Computed values

## KZnCoH6 in P312, at 10 GPa
DFT (PBEsol) results
average volume per atom: 8.6 A^3/atom

## rhombohedral yttrium scandium bismuth arsenide Y$_{5}$Sc$_{3}$Bi$_{6}$As$_{2}$ in R-3m, rhombohedral
BEEF-vdW results
remark: doubtful: it includes the strain energy of another functional's geometry
formation energy from the elements: -0.84 eV atom⁻¹

## rhombohedral Rh$_{3}$Ni intermetallic in R-3m, rhombohedral
DFT (r2SCAN) results
density of electronic states g(E) within roughly 0.2 eV on either side of the Fermi level: 1.286 states/eV per atom
average Fermi velocity: 4.270 10⁵ m/s
degree of spin polarisation around E$_{F}$: -12.94 %
maximum local spin moment: 0.792 μ_B

## rhombohedral AgCN in R3m, rhombohedral
DD-PBE0 results
computed band gap: 5.01 eV

## orthorhombic VMoIr$_{10}$ intermetallic in Imm2, orthorhombic
optB88-vdW results
density of electronic states g(E) within roughly 0.4 eV on either side of the Fermi level: 0.863 states/eV per atom

## K2S5 in C2/m
MS2 results
remark: doubtful: it includes the strain energy of another functional's geometry
formation energy from the elements: -0.57 eV atom⁻¹
lab value: K2S5 (P212121): formation enthalpy -469 kJ/mol (powder, 298.15 K, National Bureau of Standards selected value from evaluated thermochemical measurements)

## monoclinic AsCl$_{2}$SbTe$_{2}$ in Cm, monoclinic
OFR2 results
computed E$_{g}$ (direct): 0.794 eV

## InGaAl5As7 in R3m
hybrid DFT (HSE06) results
average volume per atom: 23.7 A^3/atom

## monoclinic strontium calcium cobalt sulfide Sr$_{2}$CaCoS$_{6}$ in P2$_{1}$/c, monoclinic
DFT (PBEsol) results
density of electronic states g(E) within roughly 0.4 eV on either side of the Fermi level: 0.712 states/eV per atom
degree of spin polarisation around E$_{F}$: -27.32 %
G$_{VRH}$: 20.13 GPa
VRH-averaged elastic modulus E: 53.57 GPa
maximum local spin moment: 0.465 μ_B
VRH Poisson's ratio: 0.331

## tetragonal Ta$_{4}$W$_{5}$ intermetallic in I4/mmm, tetragonal
r2SCAN+SOC results
average volume per atom: 16.7 A^3/atom

## tetragonal C$_{2}$HfSi in P-4m2, tetragonal
HISS results
average volume per atom: 12.9 A^3/atom

## tetragonal Al$_{2}$Cu$_{2}$Hf$_{2}$IrPt in P-4m2, tetragonal
DFT (r2SCAN) results
density of electronic states g(E) within roughly 0.4 eV on either side of the Fermi level: 0.421 states/eV per atom

## C5H10CdN4O4S2 in P212121, at 2 GPa
DSH results
computed band gap: 6.77 eV

## triclinic C$_{7}$H$_{6}$FN$_{3}$O$_{4}$S$_{2}$ in P1, triclinic, +2.4% (001) biaxial strain, out-of-plane dimension fixed
PET-OMAD-S+D3(BJ) (machine-learned potential) results
energy relative to the unstrained structure: 1.320 meV per atom
average in-plane stress (tensile positive): 0.731 GPa

## orthorhombic NbTa$_{5}$Mo$_{6}$ intermetallic in Immm, orthorhombic, P = 9 GPa
DFT (r2SCAN) results
average volume per atom: 16.1 A^3/atom

## tetragonal Li$_{10}$P$_{2}$Se$_{12}$Si in P4$_{2}$mc, tetragonal, ε_[100] = -0.5%, uniaxial
PET-OMat-S (machine-learned potential) results
energy relative to the unstrained structure: 0.043 meV per atom
uniaxial stress (tension positive): -0.127 GPa

## tetragonal CS$_{2}$ in P4$_{2}$/mnm, tetragonal, P = 3 GPa
DFT-LDA results
lowest zone-center optical phonon frequency (negative if imaginary): 86.67 cm-1

## tetragonal BiSbU in P4/nmm, tetragonal
DFT (r2SCAN) results
remark: doubtful: the cells may be in different spin or electronic states, so their differences needn't come from the stated change
average volume per atom: 29.5 A^3/atom

## rhombohedral Au$_{2}$NiSn intermetallic in R3m, rhombohedral
SevenNet-0 (machine-learned potential) results
formation energy from the elements: -0.01 eV atom⁻¹

## CsRb3Gd4O8 in R-3m
DFT (r2SCAN) results
elastic stiffness coefficient c$_{33}$: 143.0 GPa
elastic stiffness coefficient c$_{44}$: 28.89 GPa
maximum local spin moment: 6.928 μ_B
VRH Poisson's ratio: 0.266
v$_{L}$ (polycrystal): 4.683 km s⁻¹
shear sound speed (polycrystalline): 2.643 km s⁻¹

## rhombohedral scandium yttrium sulfide Sc$_{2}$YS in R-3m, rhombohedral
SevenNet-l3i5 (machine-learned potential) results
remark: without LO-TO splitting
highest optical phonon frequency at Γ: 220 cm-1

## TiKF$_{2}$Cl$_{2}$ in P4/mmm
hybrid DFT (HSE06) results
magnetic moment: 0.17 Bohr magnetons per atom

## Cs2UO4 in Cmmm, +2% uniaxial strain along [100]
SG4 results
energy relative to the unstrained structure: 0.502 meV per atom
uniaxial stress (tension positive): 0.377 GPa

## monoclinic Al$_{2}$BIn$_{2}$P$_{5}$ in Cm, monoclinic
DFT (PBEsol) results
effective mass of electrons: 0.43 m0

## cubic AuAgSn$_{4}$ intermetallic in Fd-3m, cubic
DFT (PBEsol) results
density of electronic states g(E) within roughly 0.4 eV on either side of the Fermi level: 0.469 states/eV per atom
energy relative to the P4/mmm ordering: -0.061 meV per atom

## Sn3Ge3STe5 in Cm
DFT (PBEsol) results
formation energy from the elements: -0.19 eV atom⁻¹

## trigonal copper cobalt rhodium fluoride CuCoRhF$_{6}$ in P312, trigonal, uud state
hybrid DFT (HSE06) results
remark: doubtful: the run may have ended in a false, metastable or unconverged electronic or spin state
total energy relative to the calculation initialised with parallel magnetic moments: 92.54 meV per Co atom

## tetragonal Sc$_{4}$WMn$_{5}$ intermetallic in P4/mmm, tetragonal, (100)-layered antiferromagnetic order
DFT (PBEsol) results
magnetic moment: 0.00 Bohr magnetons per atom

## triclinic C$_{2}$F$_{6}$Hg$_{2}$O$_{6}$S$_{2}$ in P-1, triclinic, P = 1.5 GPa
r2SCAN+D3(BJ) results
lattice parameter a: 4.931 Å
b lattice parameter: 5.202 Å
unit cell dimension c: 9.470 Å
density ρ: 4.843 g/cm3
average nearest-neighbor distance: 1.479 Å
shortest F–neighbor distance in the first coordination shell: 1.324 Å

## monoclinic IrNiAg$_{3}$Pt$_{2}$ intermetallic in Cm, monoclinic
hybrid DFT (HSE06) results
magnetic moment: 0.41 Bohr magnetons per atom

## TiCo4Ga3 in Pmmm
DFT (PBEsol) results
average volume per atom: 11.8 A^3/atom

## monoclinic tungsten sulfide W$_{2}$S in C2/m, monoclinic, in the unit cell of W$_{2}$Se
DFT (r2SCAN) results
average nearest-neighbor distance: 2.540 Å
mean distance between the S site and its first-shell neighbors: 2.549 Å